Simulation summary

1. C40 TaSi2 (P6222): DFT-PBEsol volume 14.3 Å³ per atom [measured: volume = 14.47 Å³/atom (diffraction)]
2. MgGeO3 (#12): DFT (LDA) mean electron mass 0.30 electron masses
3. (100)-oriented Zn4Se2TeS surface (#121), thickness t = 14.2 Å: HSE06@PBE ionization potential 5.08 eV
4. Pb2HfTiO6 (Amm2): DFT-PBEsol lattice constant a 7.922 Å, lattice constant b 5.733 Å, lattice constant c 5.874 Å
5. NaTiO2 (R3m), neutral Ti vacancy, 28-atom cell, from the pure elements: DFT (r2SCAN) defect formation energy 0.96 eV
6. (11-20)-oriented TaNbC2 surface (#166), thickness t = 9.4 Å: DFT (LDA) work function 4.25 eV
7. MgZnO2 (#156), Ga substituting for Zn (site 2 of 2), 1 of 8 replaced: DFT-PBEsol substitution energy 0.00 eV
8. SnBiSbTe4 (C2/m), neutral Te-on-Sn antisite, 42-atom cell, from the pure elements: rVV10 defect formation energy 1.36 eV
9. Ge2SiC (#115), Sb substituting for Ge, 1 of 16 replaced: LAK density of states within about 0.4 eV of the Fermi level 0.107 states/eV per atom
10. HfZrWMo3 (#160): DFT-PBEsol lattice constant a 5.305 Å, lattice constant c 13.10 Å
11. (100)-oriented CoNiAl2 surface (#4), thickness t = 4.6 Å: DFT (r2SCAN) density of states within about 0.2 eV of the Fermi level 0.754 states/eV per atom
12. gamma-P3N5, Si substituting for P (4-fold site), 16.7% Si-doped: SCAN computed widest gap near the Fermi level 3.165 eV, computed gap between filled and empty levels 0.000 eV [measured: P3N5 (amorphous): optical gap = 5.1 eV (film, approximate value)]
13. (110)-oriented NbC surface (#216), thickness t = 10.2 Å: DFT-PBEsol surface energy 2.20 J/m² [measured: NbC (Fm-3m): mean surface energy = 2.35 J/m²]
14. (100)-oriented InGaAl2N4 surface (#82), thickness t = 11.4 Å: DFT-PBE electron affinity 4.35 eV
15. alpha-SnO (P4/nmm), sheet, 3 layers: rev-vdW-DF2 electron affinity 3.82 eV [measured: SnO (P4/nmm): electron affinity = 3.8 eV (printed film about 4 nm thick, UPS)]
16. ScGaN2 (P3m1), (11-20) surface, 10.1 Å film: DFT-PBEsol ionization potential 4.38 eV
17. BN (#187), ultrathin sheet, 3 ML: DFT (LDA) computed smallest direct gap 4.421 eV [measured: BN (hexagonal (layered), P63/mmc): smallest direct gap = 6.42 eV (film, 300 K, photocurrent excitation spectroscopy)]
18. Ga5As2Sb3 (#160): PET-OMAD-S (machine-learned potential) volume 26.2 Å³ per atom
19. (100)-oriented Sc3Al2N5 surface (#12), thickness t = 8.8 Å: DFT-PBEsol work function 4.72 eV
20. (001)-oriented beta-FeB surface, thickness t = 5.9 Å: DFT-PBEsol density of states within about 0.2 eV of the Fermi level 0.607 states/eV per atom, spin polarisation near the Fermi level -50.22 %, largest spin moment on one atom 1.940 μB
21. Zn4Te3Se (#215): PET-OMAD-S+D3(BJ) (machine-learned potential) bulk modulus 57 GPa
22. Nb3Ir (Pm-3n), Zr substituting for Nb, 1 in 24: DFT (LDA) (remark: doubtful: it includes the strain energy of another functional's geometry) substitution energy -0.07 eV
23. hexagonal ReB2 (#194), C substituting for B, 1 of 16 replaced: DFT-PBEsol (remark: doubtful) density of states within about 0.4 eV of the Fermi level 0.201 states/eV per atom
24. AgTlTe (Pnma), (010) surface, 9.7 Å film: DFT-PBEsol computed band gap 0.80 eV
25. cubic perovskite KMnF3 (Pm-3m), Fe substituting for Mn, 1 in 8: DFT-PBE net spin moment of the cell 1 μB, largest spin moment on one atom 4.473 μB
26. YTiGe (P4/nmm), neutral Ti vacancy, 24-atom cell: DFT-PBEsol density of states within about 0.4 eV of the Fermi level 1.173 states/eV per atom
27. Si5GeN8 (R-3m): DFT-PBE static permittivity 13.6
28. Pb2TeS (#123): PW91 computed band gap 0.16 eV
29. (010)-oriented HfZrO4 surface (#7), thickness t = 5.2 Å: hybrid DFT (HSE06) (remark: doubtful: the cells may differ in a second way, such as a distortion that only some of them made, so their differences needn't come from the stated change) ionization potential 8.38 eV
30. Pb2SSe (#129), As substituting for S, 12.5% As-doped: DFT-PBEsol lattice constant a 4.240 Å, lattice constant c 12.01 Å, mean distance from the doped site to its 6 nearest neighbours 2.961 Å, change in volume per atom -0.382 %
31. TaCo2Al (P4/mmm), (110) surface, 5.9 Å film: DFT (r2SCAN) (remark: doubtful: it includes the strain energy of another functional's geometry) surface energy 2.49 J/m²
32. (10-10)-oriented hcp Cd surface (#194), thickness t = 5.1 Å: DFT-PBEsol (remark: doubtful) surface energy 0.53 J/m² [measured: Cd (phase not stated): mean surface energy = 0.675 J/m² (563 to 573 K)]